DFT results

With LAK, we obtain for Ga2 Sb1 Se4 [No. 87] (remark: doubtful: it includes the strain energy of another functional's geometry) a formation energy of -0.42 eV/atom.

With r²SCAN+D3(BJ), we obtain for Cl2 H1 K1 [No. 140] a formation energy of -1.50 eV/atom.

With PET-OMat-S (machine-learned potential), we obtain for Ag1 Al2 Ti1 [No. 99] a formation energy of -0.12 eV/atom.

Calculations on Ru3 Ti2 Zr1 [No. 123] with OFR2 yield a formation energy of -0.71 eV/atom.

With GGA-PBEsol, we obtain for Ca2 Mg6 Sb6 Sr1 [No. 162] a formation energy of -0.73 eV/atom.

Calculations on Cd3 S2 Te1 [No. 186] with GGA-PBEsol yield a formation energy of -0.51 eV/atom.

Calculations on Cs1 Hg1 K1 O2 [No. 107] with GGA-PBEsol yield a formation energy of -1.09 eV/atom.

With SevenNet-0 (machine-learned potential), we obtain for Co6 In4 Mn1 V1 [No. 12] a formation energy of 0.04 eV/atom.

Calculations on Cr1 Si1 Y1 [No. 129] with GGA-PBEsol (remark: not the ground state; doubtful) yield a formation energy of -0.45 eV/atom.

With PET-MAD-S 1.6 (machine-learned potential), we obtain for MgTiAuPd [F-43m] a formation energy of -0.54 eV/atom.

Calculations on Au1 Co1 Ta1 [No. 194] with HSE06 hybrid DFT yield a formation energy of 0.26 eV/atom.

Calculations on ordered ReS₀.₇₅Se₁.₂₅ [No. 156] with SCAN+rVV10 yield a formation energy of -0.14 eV/atom.

With r2SCAN meta-GGA, we obtain for Ge1 Pb1 Si8 [No. 160] a formation energy of 0.15 eV/atom.

With GGA-PBEsol, we obtain for Ge7C [Pmm2] a formation energy of 0.26 eV/atom.

Calculations on Se4 Ta1 Te2 Zr2 [No. 156] with rVV10 yield a formation energy of -0.93 eV/atom.

Calculations on Be1 K1 P2 Rb3 [No. 160] with PET-OMat-S (machine-learned potential) yield a formation energy of -0.35 eV/atom.

With PET-OMAD-S (machine-learned potential), we obtain for BaLaAu2Zn2 [P-3m1] a formation energy of -0.57 eV/atom.

With r2SCAN meta-GGA, we obtain for Pb2TiSe2S2 [Fmm2] a formation energy of -0.92 eV/atom.

Calculations on Mg1 P4 Si2 Zn1 [No. 8] with PET-OMAD-S+D3(BJ) (machine-learned potential) yield a formation energy of -0.28 eV/atom.

With vdW-DF3-opt1, we obtain for ordered Hf₀.₅Zr₁.₅Ag [No. 99] a formation energy of -0.13 eV/atom.

With SevenNet-0 (machine-learned potential), we obtain for C1 N2 Nb4 Ta2 [No. 5] a formation energy of -0.78 eV/atom.

Calculations on Pt2 S2 Se1 Te1 [No. 156] with RPA@r²SCAN yield a formation energy of -0.37 eV/atom.

With HSE06 hybrid DFT, we obtain for Cd1 Cu4 O6 Zn1 [No. 25] a formation energy of -0.65 eV/atom.

With DFT-LDA, we obtain for Al5 As4 In2 P3 [No. 160] a formation energy of -0.42 eV/atom.

Calculations on Al1 Ga1 In1 Zr1 [No. 47] with DFT-LDA yield a formation energy of -0.39 eV/atom.

With LAK, we obtain for Ag1 Zn1 Zr1 [No. 187] a formation energy of -0.06 eV/atom.

Experiment gives AlP (F-43m) a formation enthalpy of -160 kJ/mol (298 K, thermochemical tables). Calculations on aluminum phosphide (AlP) [No. 136] with RPA@r²SCAN yield a formation energy of -0.73 eV/atom.

With r2SCAN meta-GGA, we obtain for SnGeBi2Te5 [R3m] (remark: doubtful: it includes the strain energy of another functional's geometry) a formation energy of -0.19 eV/atom.

Calculations on Cu1 Rh1 Ti1 [No. 15] with r2SCAN meta-GGA yield a formation energy of -0.51 eV/atom.

With RPA@r²SCAN, we obtain for As1 Ca1 H1 [No. 11] a formation energy of -0.74 eV/atom.

With PET-OMat-S (machine-learned potential), we obtain for Ge1 Li2 S1 Se2 [No. 44] a formation energy of -0.79 eV/atom.

Calculations on C3 Nb1 Ta4 V1 [No. 156] with MACE-MPA-0 (machine-learned potential) yield a formation energy of -0.58 eV/atom.